{"formula": "CeZr2N4", "sg": "C2/m", "case": "(31-2) surface", "xc": "r2SCAN", "surface energy [J/m²]": 1.23}
{"formula": "Ca16La7BeSb8O48", "sg": "P1, triclinic", "xc": "r2SCANh", "remark": "the magnetic order is undecided", "largest atomic moment [μB]": 0.64}
{"formula": "SrHf2Ta2N5", "sg": "R-3m, rhombohedral", "xc": "r2SCAN", "shear modulus [GPa]": 138, "Young's modulus [GPa]": 346}
{"formula": "BiAs3O9", "sg": "Cc", "xc": "r2SCAN", "shear modulus [GPa]": 12, "Young's modulus [GPa]": 31}
{"formula": "KCoGa6", "sg": "P4/mmm, tetragonal", "xc": "r2SCAN+rVV10", "formation energy [eV per atom]": -0.12}
{"formula": "SnGeO3", "sg": "P-31m", "xc": "r2SCAN", "volume [Å³ per atom]": 20.9}
{"formula": "BiScO4", "sg": "Cmmm, orthorhombic", "xc": "r2SCAN", "shear modulus [GPa]": 79, "Young's modulus [GPa]": 205}
{"formula": "Bi2GeMoO8", "sg": "P2_1/m, monoclinic", "xc": "r2SCAN", "formation energy [eV per atom]": -1.72}
{"formula": "CuNiO2", "sg": "R-3m, rhombohedral", "xc": "r2SCAN", "density [g/cm³]": 6.21, "energy above competing phases [meV/atom]": 31, "cohesive energy [eV/atom]": 4.50, "states at Fermi level [per eV per atom]": 0.45}
{"formula": "CaCo2Pt2", "sg": "I4/mmm, tetragonal", "xc": "r2SCAN", "largest atomic moment [μB]": 2.12, "magnetisation [T]": 0.61, "size of the spin polarisation at Fermi level [%]": 74, "lead of parallel spins over the best other order [meV per magnetic atom]": 59}
{"formula": "Cs2La4Th2Ge5Se7", "sg": "P1, triclinic", "xc": "PBEsol", "density [g/cm³]": 5.87, "energy above competing phases [meV/atom]": 136}
{"formula": "KLa3Te4", "sg": "R-3m, rhombohedral", "xc": "r2SCAN+rVV10", "bulk modulus [GPa]": 39}
{"formula": "BiRh4Te7", "sg": "R3, rhombohedral", "xc": "r2SCAN", "formation energy [eV per atom]": -0.43}
{"formula": "Mo2GaAlGe2", "sg": "C2, monoclinic", "xc": "r2SCAN", "net magnetic moment [μB per atom]": 0.00}
{"formula": "Be2Al3As3Te2", "sg": "Imm2, orthorhombic", "case": "(100)-oriented surface", "xc": "RPBE", "adsorption energy of whole NH3 in RPBE [eV]": -1.15}
{"formula": "TiAl2Si", "sg": "I-4m2, tetragonal", "case": "(112)-oriented surface", "xc": "r2SCAN", "work function [eV]": 4.22}
{"formula": "NaHf2Al7Si", "sg": "P4/nmm, tetragonal", "xc": "r2SCAN", "volume [Å³ per atom]": 17.7}
{"formula": "Na4Al3Ge3O12(NO2)", "sg": "Cc, monoclinic", "xc": "r2SCAN", "density [g/cm³]": 2.78, "energy above competing phases [meV/atom]": 17, "cohesive energy [eV/atom]": 5.05}
{"formula": "Ca3Zn3Al10Te20", "sg": "P1, triclinic", "case": "neutral Al-site vacancy (V(Al))", "xc": "r2SCAN", "remark": "unsure", "change of the net moment by a vacancy [μB]": 0.00}
{"formula": "BC9N2", "sg": "Cm", "xc": "r2SCAN+rVV10", "formation energy [eV per atom]": -0.11}
{"formula": "grossular (Ca3Al2Si3O12)", "observed": "volume 10.39 Å³/atom (293 K, diffraction)", "xc": "r2SCAN", "volume [Å³ per atom]": 10.4}
{"formula": "RbCa5Nb6O19", "sg": "Pmc2_1, orthorhombic", "xc": "r2SCAN", "density [g/cm³]": 4.63, "energy above competing phases [meV/atom]": 20, "cohesive energy [eV/atom]": 6.42, "states at Fermi level [per eV per atom]": 0.15}
{"formula": "NaAg2Te2", "sg": "P-3m1, trigonal", "case": "(10-13)-oriented surface", "xc": "r2SCAN", "work function [eV]": 4.81}
{"formula": "ordered W0.5Mo0.5Te2", "sg": "Pm, monoclinic", "xc": "vdW-DF-cx", "volume [Å³ per atom]": 24.9}